Computed values

Compound; Space group; Theory; Remark; Result; experiment
triclinic molybdenum(II) chloride; P-1, no. 2; r2SCAN+U+rVV10; -; "maximum local magnetic moment 2.64 μ_B; magnetization 0.00 T; energy change from FM to the most stable non-FM ordering -216 meV per magnetic atom"; -
monoclinic AgPdCrF6; Cm, no. 8; r2SCAN+U; -; "maximum local magnetic moment 2.40 μ_B; magnetization 0.00 T; energy change from FM to the most stable non-FM ordering -2 meV per magnetic atom"; -
orthorhombic silver(II) fluoride; Cmce, no. 64; r2SCAN; -; "maximum local magnetic moment 0.48 μ_B; magnetization 0.00 T; energy change from FM to the most stable non-FM ordering -67.4 meV per magnetic atom"; AgF2 (Pbca): ordered moment 0.7 μB (for Ag)
monoclinic ZrCo2Be2; C2/m, no. 12; r2SCAN; -; "maximum local magnetic moment 1.28 μ_B; magnetization 0.00 T; abs((N_↑ − N_↓)/(N_↑ + N_↓)) at EF 0.0 %; energy change from FM to the most stable non-FM ordering -76 meV per magnetic atom"; -
monoclinic Na2MnRuO4; P2/m, no. 10; r2SCAN+U; the magnetic order is undecided; "maximum local magnetic moment 4.06 μ_B; magnetization 0.00 T; energy change from FM to the most stable non-FM ordering -128 meV per magnetic atom"; -
cubic nickel oxide; Fm-3m, no. 225; r2SCANh; -; "maximum local magnetic moment 1.65 μ_B; magnetization 0.00 T; energy change from FM to the most stable non-FM ordering -122 meV per magnetic atom"; ordered moment 2 μB (for Ni, bulk)
tetragonal Cu3FeS4; I-42m, no. 121; PBE; -; "maximum local magnetic moment 2.69 μ_B; magnetization 0.24 T; abs((N_↑ − N_↓)/(N_↑ + N_↓)) at EF 61 %; energy change from FM to the most stable non-FM ordering 45 meV per magnetic atom"; -
tetragonal K2MgCoF6; P4/mmm, no. 123; r2SCAN+U; -; "maximum local magnetic moment 2.62 μ_B; magnetization 0.00 T; energy change from FM to the most stable non-FM ordering -37 meV per magnetic atom"; -
GdFeO3-type YVO3; -; r2SCAN+rVV10; -; "maximum local magnetic moment 1.50 μ_B; magnetization 0.42 T; energy change from FM to the most stable non-FM ordering 1 meV per magnetic atom"; ordered moment 1.6 μB (distorted perovskite, below 71 K, for V, neutron scattering)
CsFeZnP2; I-4m2; r2SCAN; -; "maximum local magnetic moment 3.18 μ_B; magnetization 0.00 T; energy change from FM to the most stable non-FM ordering -471 meV per magnetic atom"; -
KCrCl3; Ibam; r2SCAN+U; -; "maximum local magnetic moment 3.48 μ_B; magnetization 0.38 T; energy change from FM to the most stable non-FM ordering 13 meV per magnetic atom"; -
cubic Ni2MnIn; Fm-3m, no. 225; r2SCAN; -; "maximum local magnetic moment 3.85 μ_B; magnetization 1.03 T; abs((N_↑ − N_↓)/(N_↑ + N_↓)) at EF 58 %; energy change from FM to the most stable non-FM ordering 31.4 meV per magnetic atom"; ordered moment 3.7 μB (for Mn, 15 K, XMCD), saturation moment per atom 1.11 μB (L2_1)
hexagonal PaNiSi; P6_3/mmc, no. 194; r2SCAN; -; "maximum local magnetic moment 0.35 μ_B; magnetization 0.16 T; abs((N_↑ − N_↓)/(N_↑ + N_↓)) at EF 23 %; energy change from FM to the most stable non-FM ordering 13.6 meV per magnetic atom"; -
V2(PO4)N; Fdd2; r2SCAN+rVV10; -; "maximum local magnetic moment 1.42 μ_B; magnetization 0.00 T; energy change from FM to the most stable non-FM ordering -50.7 meV per magnetic atom"; -
NiMnO(PO4); C2/c; HSE06; -; "maximum local magnetic moment 3.36 μ_B; magnetization 0.27 T; energy change from FM to the most stable non-FM ordering -9 meV per magnetic atom"; -
monoclinic Mn2GeO6; P2_1, no. 4; r2SCAN; -; "maximum local magnetic moment 2.42 μ_B; magnetization 0.00 T; energy change from FM to the most stable non-FM ordering -38 meV per magnetic atom"; -
tetragonal CsCo2F7; P4/mbm, no. 127; r2SCAN; -; "maximum local magnetic moment 3.06 μ_B; magnetization 0.00 T; energy change from FM to the most stable non-FM ordering -49 meV per magnetic atom"; -
cubic ArFe2F6; Fd-3m, no. 227; r2SCAN+rVV10; -; "maximum local magnetic moment 4.00 μ_B; magnetization 0.00 T; energy change from FM to the most stable non-FM ordering -120 meV per magnetic atom"; -
orthorhombic Sr2CrRuO6; Cmc2_1, no. 36; r2SCAN; -; "maximum local magnetic moment 2.03 μ_B; magnetization 0.00 T"; -
Rh2ZrIn; Fm-3m; r2SCAN; the magnetic order is undecided; "maximum local magnetic moment 0.22 μ_B; magnetization 0.08 T; abs((N_↑ − N_↓)/(N_↑ + N_↓)) at EF 14 %; energy change from FM to the most stable non-FM ordering 3 meV per magnetic atom"; -
monoclinic CeTa2O6; C2/m, no. 12; PBE; -; "maximum local magnetic moment 0.88 μ_B; magnetization 0.09 T; abs((N_↑ − N_↓)/(N_↑ + N_↓)) at EF 80 %; energy change from FM to the most stable non-FM ordering 0.0 meV per magnetic atom"; -
EuGdO2Br; C2/m; PBE; -; "maximum local magnetic moment 6.72 μ_B; magnetization 0.00 T; abs((N_↑ − N_↓)/(N_↑ + N_↓)) at EF 100 %; energy change from FM to the most stable non-FM ordering -23 meV per magnetic atom"; -
tetragonal manganese metavanadate; I4/mmm, no. 139; PBE+U; -; "maximum local magnetic moment 4.02 μ_B; magnetization 0.00 T; energy change from FM to the most stable non-FM ordering -3 meV per magnetic atom"; -
Yb2O3; C2/m; r2SCAN+rVV10; the magnetic order is undecided; "maximum local magnetic moment 0.93 μ_B; magnetization 0.36 T; energy change from FM to the most stable non-FM ordering 1 meV per magnetic atom"; Yb2O3 (Ia-3): ordered moment 1.05 μB (for Yb, 1.25 K, site I)